Simulation summary

According to HSE06@PBE, a (101)-oriented surface of tetragonal TlS (space group I4/mcm) (10.2 Å film) has a calculated band gap E<sub>g</sub> of 1.95 eV. As measured, bulk TlS (I4/mcm) has a band gap of 1.1 eV (single crystal).

At the rev-vdW-DF2 level, a (10-11)-oriented surface of hexagonal TiAg<sub>2</sub> (space group P6/mmm) (11.1 Å film) shows an average DOS within approximately ±0.2 eV of the Fermi level of 0.942 states/eV per atom.

According to HISS, the (110) surface of Ti4CO (space group I41md) (7.4 Å film) (remark: doubtful: it includes the strain energy of another functional's geometry) has an E<sub>surf</sub> of 2.89 J/m^2.

At the HSE06 level, the neutral germanium vacancy (10-fold site) in orthorhombic Ta<sub>10</sub>Ge<sub>5</sub>Si (space group F222) (32-atom cell, from the pure elements) (remark: doubtful: it includes the strain energy of another functional's geometry) shows an E<sub>form</sub> of 3.94 eV.

According to r²SCAN, a molybdenum-on-manganese substitution in rhombohedral Mn<sub>2</sub>Co<sub>4</sub>AlGe (space group R-3m) (1 in 8) has an average DOS within approximately ±0.4 eV of the Fermi level of 0.419 states/eV per atom, a spin polarization near E<sub>F</sub> of 51.32 %, a M<sub>tot</sub> per cell of 35.11 μ_B and a largest atomic spin magnetic moment of 3.197 μ_B.

According to PBEsol, hexagonal CdLaPd (space group P-62m) has a ρ<sub>calc</sub> of 8.599 g cm⁻³, a ⟨d<sub>NN</sub>⟩ of 2.920 Å, a unit cell dimension a of 7.645 Å, a c lattice constant of 4.094 Å and a Cd–neighbour distance averaged over the 6 closest atoms of 2.997 Å.

According to HSE06, a (0001)-oriented surface of hexagonal Ta (space group P6<sub>3</sub>/mmc) (13.7 Å film) has an electron work function of 3.13 eV. Experimentally, Ta (Im-3m) has a work function of 4.19 eV (thermionic).

At the vdW-DF-cx level, a (100)-oriented surface of tetragonal Pd<sub>3</sub>Ni (space group I4/mmm) (7.6 Å film) shows a calculated band gap E<sub>g</sub> of 0.00 eV.